According to LDA, a 2D slab of CdCl4Zn has a min. optical phonon freq. at Γ (imag. as negative) of 58.59 cm⁻¹.
At the GGA-PBEsol level, Sn2Si5 in R3m shows a heat of formation of 0.2 eV atom⁻¹.
At the GGA-PBE level, Bi3Ga5P2 in No. 44 (-4.5% biaxial strain in the (100) plane) (remark: doubtful) shows a DOS near E_F (about ±0.2 eV) of 0.094 states/eV per atom.
In the lab, unstrained Fe2MgO4 (P4122) shows a volume of 9.98 Å³/atom (diffraction). At the GGA-PBEsol level, Fe2MgO4 in No. 141 (-1.6% uniaxial strain along [100]) shows a mean atomic volume of 11 Å³/atom.